{"formula": "rutile hafnia", "xc": "revPBE", "volume [Å³/atom]": 13, "measured": "HfO2 (P21/c): volume 11.53 Å³/atom (diffraction)"}
{"formula": "Fe3Cu4In", "sg": "Pmmm", "xc": "PBEsol", "formation energy [eV/atom]": 0.2}
{"formula": "cubic BiNbSrNaO6", "sg": "F-43m, #216", "case": "in the unit cell of NaBaNbBiO6", "xc": "LAK", "density of states within about 0.2 eV of the Fermi level [states/eV per atom]": 0.164}
{"formula": "trigonal Sn2ZnNi", "sg": "P-3m1, #164", "case": "-1% isotropic strain within the (0001) plane", "xc": "PBE", "density of states at the Fermi level [states/eV per atom]": 0.416, "mean Fermi velocity [10⁵ m/s]": 8.476, "energy relative to the unstrained cell [meV/atom]": 2.041, "mean in-plane stress, positive in tension [GPa]": -1.585}
{"formula": "inverse spinel Cd2SnO4", "sg": "Imma", "xc": "PBE", "remark": "doubtful: the gap is so narrow that the bands may be inverted", "hole mass (harmonic mean over directions) [m_e]": 3.517}
{"formula": "SrTiN2", "sg": "P4/nmm", "case": "at 5 GPa", "xc": "PBEsol", "volume [Å³/atom]": 14}
{"formula": "Sc2LuAlO6", "sg": "P-6m2", "xc": "SCAN", "hole mass (harmonic mean over directions) [m_e]": 1.194}
{"formula": "InGaAl4As6", "sg": "C222", "xc": "HSE06@PBE", "theoretical band gap [eV]": 1.9}